| Crystal | Symmetry | System | lab value | Theory | Remark | Result |
|---|---|---|---|---|---|---|
| ordered Hg$_{0.5}$Zn$_{0.5}$Se$_{0.5}$Te$_{0.5}$ | No. 156 | - | - | PET-OMAD-S (machine-learned potential) | - | frequency of the lowest Γ-point optical mode (negative values denote imaginary frequencies) 27.45 cm^-1 |
| O1-NiO2 | P-3m1 | neutral F interstitial, 27-atom cell | - | PBE+D3(BJ) | - | cell spin magnetic moment 0.968 μ_B; maximum spin magnetic moment on a single atom 0.175 μ_B |
| In2GaAlP4 | Pmm2 | neutral Ga interstitial, 32-atom cell, from the pure elements | - | PET-OMat-S (machine-learned potential) | - | formation energy 2.41 eV |
| Ni3Fe | - | (111) film, about 8 Å thick, with Pt for the outermost Ni | - | DFT-PBEsol | - | average nearest-neighbor distance 2.454 Å; height difference Δz between the highest and lowest atoms 6.426 Å; nearest-neighbour distance from a substitution site to the rest of the slab 2.469 Å |
| Cl$_6$Mg$_2$Zn | No. 12 | free-standing 2D crystal, number of layers: 1 | - | DFT (LDA) | - | m$_h$* (harmonic average over directions) 1.378 mₑ |
| Li$_{2}$Mg$_{4}$CoAu | R$\bar{3}$m | (11$\bar{2}$0) face, film thickness 11.3 Å | - | DFT-r2SCAN | - | D(E) averaged from about 0.2 eV below to about 0.2 eV above E$_F$ 0.537 states/eV per atom |
| TiNbSi4 | F222 | - | - | DFT-PBE | doubtful: it includes the strain energy of another functional's geometry | enthalpy of formation -0.55 eV per atom |
| ordered Ba$_{0.5}$Ca$_{0.5}$Ga$_2$O$_4$ | No. 44 | - | - | DFT-PBE | - | computed max. energy gap near E$_F$ 3.204 eV; computed energy gap between occupied and unoccupied states 3.204 eV |
| Zr2CS MAX phase | P63/mmc | neutral H interstitial, 32-atom cell | - | DFT-PBEsol | - | D(E) averaged from about 0.4 eV below to about 0.4 eV above E$_F$ 0.248 states/eV per atom |
| gamma-SnF2 | P41212 | (001) surface, 10.2 Å film | - | DFT-r2SCAN | - | ionization potential (IP) 5.69 eV |
| MoN | No. 194 | (11-20) surface plane, 7.1 Å thick layer | MoN (phase not stated): work function = 5.33 eV (capacitor top electrode material) | DFT (LDA) | - | work function 4.73 eV |
| ordered Al$_{0.75}$Ga$_{0.25}$P | No. 215 | neutral P vacancy ($\mathrm{V_{P}}$), pure-element reservoirs, 32-atom supercell | - | PET-OMat-S (machine-learned potential) | - | formation energy 3.66 eV |
| GaIn$_2$N$_3$ | No. 36 | (100) surface plane, 15.6 Å thick layer | - | PBE0@PBE | - | computed lowest direct bandgap 1.832 eV |
| Br$_2$CsGeI | No. 6 | neutral Br-on-I antisite defect ($\mathrm{Br_{I}}$), pure-element reservoirs, 30-atom supercell | - | DFT-r2SCAN | doubtful: it includes the strain energy of another functional's geometry | formation energy -0.54 eV |
| SSeW | - | As dopant on a Se site ($\mathrm{As_{Se}}$) in a sheet, 8.33% As substitution | - | DFT-PBE | doubtful | work function 5.14 eV |
| InNaSeTe | No. 12 | (100) surface plane, 8.0 Å thick layer | - | HSE06@PBE | - | electron affinity (EA) 3.66 eV |
| NbScSi$_4$ | No. 22 | - | - | PET-OMat-S (machine-learned potential) | without LO-TO splitting | highest Γ-point phonon frequency 402 cm^-1 |
| HfTiN2 | Pmmn | (010) surface, 8.8 Å film | - | PW91 | - | work function 2.41 eV |
| GaSe | P63/mmc | (11-20) surface, 9.6 Å film | - | DFT-PBE | - | surface energy γ 0.33 J m⁻² |
| ordered W$_{0.5}$Mo$_{0.5}$S$_2$ | No. 187 | Cr dopant on a W site ($\mathrm{Cr_{W}}$), substituted fraction x = 1/4 | - | r²SCAN+rVV10 | doubtful: it includes the strain energy of another functional's geometry | ΔE$_{sub}$ 0.95 eV |
| stishovite (O$_2$Si) | - | (110) surface plane, 15.0 Å thick layer | bulk O2Si (P42/mnm): optical gap = 8.75 eV (single crystal, 290 K, optical absorption threshold) | DFT-PBE | - | computed lowest direct bandgap 3.812 eV |
| CrB-type BV | No. 63 | - | - | DFT-PBEsol | - | D(E) averaged from about 0.2 eV below to about 0.2 eV above E$_F$ 0.310 states/eV per atom; average Fermi velocity 3.850 10⁵ m/s |
| ordered Mg$_{0.5}$Zn$_{0.5}$Cl$_2$ | No. 10 | neutral Mg-on-Zn antisite defect ($\mathrm{Mg_{Zn}}$), pure-element reservoirs, 24-atom supercell | - | PET-OMat-S+D3(BJ) (machine-learned potential) | - | formation energy -2.45 eV |
| Si2GeO6 | C2 | - | - | DFT (LDA) | - | cell volume per atom 11.8 Å3/atom |